* 1T-hafnium diselenide (P$\bar{3}$m1, no. 164), two-dimensional structure, number of layers: 4: LAK CBM depth below vacuum 4.9 eV
* ordered ZnSe$_{0.5}$S$_{0.5}$(11$\bar{2}$0) (P3m1, no. 156), 9.7 Å thick film: r2SCAN+rVV10 (remark: doubtful: it includes the strain energy of another functional's geometry) surface energy σ 0.5 J m⁻²
* β-molybdenum disilicide(0001) (P6$_2$22, no. 180), 8.8 Å thick film: SCAN (remark: doubtful: it includes the strain energy of another functional's geometry) surface energy σ 2.3 J m⁻²
* fcc calcium: PET-OMat-S (machine-learned potential) average volume per atom 42 A^3/atom [experiment: volume = 43.93 Å³/atom (298 K, diffraction)]
* manganese phosphide(100) (Pnma, no. 62), 5.2 Å thick film: DFT (LDA) (remark: doubtful) electronic density of states near the Fermi level (within about 0.2 eV) 0.769 states/eV per atom
* HfTi$_2$Si$_3$C$_6$ (P31m, no. 157), B$_{\mathrm{C}}$ (next to 3 Si and 1 Ti), with 5.56% boron: DFT-r2SCAN calculated largest gap near E$_F$ 0.728 eV, calculated energy gap between occupied and unoccupied states 0.728 eV
* AlB2-type YB2 (P6/mmm), Cl substituting for B, under -1% of biaxial strain in the (0001) plane, 1 in 16: TPSS (remark: doubtful: it includes the strain energy of another functional's geometry) ΔE$_{sub}$ 0.9 eV
* GeSSe (P3m1, no. 156), N$_{\mathrm{S}}$, substituted fraction x = 1/9: PBE+D3(BJ) ΔE$_{sub}$ 2.4 eV
* CdAuP$_3$ (C2/m, no. 12): PBE+D3 (remark: doubtful: it includes the strain energy of another functional's geometry) enthalpy of formation -0.1 eV/atom
* quartz-type germanium dioxide(10$\bar{1}$1), 10.5 Å thick film: WC (remark: doubtful: it includes the strain energy of another functional's geometry) surface energy σ 1.2 J m⁻²
* orthorhombic nickel monosilicide(100) (Pnma, no. 62), 5.2 Å thick film: DFT-PBE mean nearest-neighbour (NN) spacing 2.287 Å, vertical distance between the film's topmost and bottommost nuclei 4.255 Å, minimum distance between any two atoms 2.271 Å
* half-Heusler NiMnSb (F-43m), (110) surface, 10.3 Å film: DFT (LDA) electronic density of states near the Fermi level (within about 0.2 eV) 0.369 states/eV per atom, largest on-site spin moment 3.967 μ_B
* PtNiGeSi (P21/m): DFT-r2SCAN electronic density of states near the Fermi level (within about 0.2 eV) 0.352 states/eV per atom
* TlI, (110) film, about 15 Å thick, with K for the outermost Tl: WC ionization energy 4.9 eV
* Ge$_2$SbGaTe$_5$ (P3m1, no. 156), Si$_{\mathrm{Sb}}$, substituted fraction x = 1/4: DFT (LDA) electronic density of states near the Fermi level (within about 0.4 eV) 0.356 states/eV per atom
* titanium cobalt antimonide (R3m, no. 160), Co$_{\mathrm{Ti}}^{×}$, biaxially strained by -2% in the (111) plane (ordered-cell indices), supercell of 24 atoms: DFT-PBEsol (remark: doubtful: the moment doesn't fit the electron count, so bands are partly filled on this k-mesh) M$_{tot}$ per cell 4.58 μ_B, largest on-site spin moment 2.096 μ_B
* WSeTe (Pm, no. 6): HSE06@PBE calculated VBM–CBM gap 1.3 eV
* B27 titanium monosilicide(100), 12.8 Å thick film: rev-vdW-DF2 work function φ 3.3 eV
* WMo$_2$Pt$_6$ (C2/m, no. 12), Va$_{\mathrm{Pt}}^{×}$ (next to 5 Mo and 7 Pt), 27-atom simulation cell: DFT-PBEsol mean outward NN displacement Δr around the defect -0.035 Å, max. displacement of host atoms 0.090 Å
* Li2TiO3 (Immm): DFT-r2SCAN (remark: doubtful: it includes the strain energy of another functional's geometry) enthalpy of formation -2.8 eV/atom [experiment: Li2TiO3 (C2/c): formation enthalpy = -1670.7 kJ/mol (298.15 K)]
* scheelite-type sodium perrhenate(001), 8.7 Å thick film: HSE06@PBE ionization energy 9.3 eV
* 6R-tantalum disulfide: rVV10 electronic density of states near the Fermi level (within about 0.4 eV) 0.545 states/eV per atom
* lead tetrafluoride (I4/mmm, no. 139), two-dimensional structure, layer count 1: PBE+D3(BJ) cleavage energy 0.3 J m⁻²
* orthorhombic SrTlI3 (Cmcm, no. 63): AM05 electron effective mass 0.48 m₀